Simulation summary

## InGa3BP5 (space group R3m), (11-20) surface, 7.6 Å film
HSE results
⟨d_NN⟩: 2.237 Å
slab thickness between the outermost nuclei: 6.862 Å
minimum interatomic distance: 1.912 Å

## LaVO3 (space group Pnma), P substituting for O (5-fold site), 1 in 24
r²SCAN results
remark: not the ground state; doubtful: the cells may differ in a second way, such as a distortion that only some of them made, so their differences needn't come from the stated change
cell parameter a: 5.660 Å
unit cell dimension b: 7.857 Å
average nearest-neighbor distance at the 2-coordinate dopant site: 2.178 Å

## LaYZn2In2 (space group P-3m1), (11-20) surface, 7.0 Å film
r²SCAN results
N(E) within ~0.2 eV of E_F: 0.900 states/eV per atom

## tetragonal Ga₃CuBa₂Ge₄ (space group P4̄m2, no. 115), neutral H interstitial (Hᵢ), 30-atom cell, from the pure elements
HSE results
remark: doubtful: it includes the strain energy of another functional's geometry
formation enthalpy: 0.3 eV

## LaPdAuGe2 (space group P4/nmm), (100) surface, 6.6 Å film
N12 results
WF: 3.7 eV

## trigonal AgBa₂ (space group P31m, no. 157), neutral Ba vacancy (VBa) (11-fold site), 27-atom cell
HSE results
N(E) within ~0.4 eV of E_F: 0.889 states/eV per atom

## trigonal Ti₂TaO₆ (space group P3̄1m, no. 162)
SevenNet-0 (machine-learned potential) results
Voigt–Reuss–Hill shear modulus: 86.66 GPa
Hill-averaged Young's modulus: 230.4 GPa
C11: 344.8 GPa
C12: 168.9 GPa
C13: 176.4 GPa
C33: 294.4 GPa

## monoclinic Ga₃AlLu₄C₄ (space group Cm, no. 8)
r²SCAN results
volume per atom: 15 A^3/atom

## hexagonal GaInS₃ (space group P6₁, no. 169)
HSE results
calculated largest eigenvalue gap in the neighborhood of the Fermi level: 3.208 eV
calculated energy separation between the highest filled and lowest empty states: 3.208 eV
experimental value: band gap = 2.73 eV (imaging spectroscopic ellipsometry)

## rhombohedral IrCa₂Si (space group R3m, no. 160), neutral Ca vacancy (VCa) (site 2 of 2), 28-atom cell, from the pure elements
GGA-PBEsol results
formation enthalpy: 2.4 eV

## hexagonal HgCaO₂ (space group P6₃/mmc, no. 194)
MACE-MPA-0 (machine-learned potential) results
E_f: -1.9 eV per atom

## PtCo₃Rh, (112̄0) thin film, about 8 Å thick, with Ir for the outermost Rh
HSE results
WF: 4.4 eV

## RhZnSn (space group F-43m)
SCAN+rVV10 results
N(E) within ~0.4 eV of E_F: 0.439 states/eV per atom

## (101̄0)-oriented hexagonal Pt₅Fe surface (space group P6̄2m, no. 189), 16.5 Å film
HSE results
N(E) within ~0.2 eV of E_F: 0.484 states/eV per atom
spin polarization ratio near the Fermi energy: -45.47 %
largest local magnetic moment (spin contribution): 3.826 Bohr magnetons

## orthorhombic Rh₅Lu₂B₄ (space group Fmmm, no. 69)
MS-PBEl results
remark: doubtful: it includes the strain energy of another functional's geometry
E_f: -0.7 eV per atom

## trigonal Sn₂Si₉C (space group P3m1, no. 156), Ga substitutional on Si (GaSi) (site 6 of 9), 1 in 27
GGA-PBEsol results
N(E) within ~0.4 eV of E_F: 0.087 states/eV per atom

## SnGeO2 (space group Pc)
revTPSS results
remark: doubtful: it includes the strain energy of another functional's geometry
energy of mixing ΔE_mix (reference states: GeO and SnO, both in space group Pca21): -8.028 meV per atom

## (010)-oriented monoclinic Cd₃S₂Se surface (space group Cc, no. 9), 3.6 Å film
HSEsol results
calculated lowest direct band-gap energy E_dir: 2.820 eV

## La3ZrO (space group Pm-3m), neutral O vacancy, 40-atom cell
MGGAC results
N(E) within ~0.4 eV of E_F: 1.085 states/eV per atom

## rhombohedral Pd₃Se₂ (space group R3, no. 146), S substitutional on Se (SSe), 1 in 14
r2SCAN+SOC results
remark: doubtful: it includes the strain energy of another functional's geometry
substitution energy E_sub: 0.1 eV

## rhombohedral Zr₃Sc₅N₈ (space group R3̄m, no. 166), P substitutional on N (PN) (next to 3 Sc and 3 Zr), 1 in 16
GGA-PBEsol results
N(E) within ~0.4 eV of E_F: 0.206 states/eV per atom

## rhombohedral Zr₂Hf₃C₂N₃ (space group R3m, no. 160), Ta substitutional on Zr (TaZr) (next to 6 N), 25% Ta
r²SCAN results
N(E) within ~0.4 eV of E_F: 0.249 states/eV per atom

## cubic Tl₂GeF₆ (space group Fm3̄m, no. 225), Cl substitutional on F (ClF), 1 in 24
r2SCANh results
calculated largest eigenvalue gap in the neighborhood of the Fermi level: 5.564 eV
calculated energy separation between the highest filled and lowest empty states: 5.564 eV

## rhombohedral MoTa₇ (space group R3̄m, no. 166)
PET-OMat-S (machine-learned potential) results
lowest optical-branch frequency at the BZ center (negative for an imaginary mode): 74.84 1/cm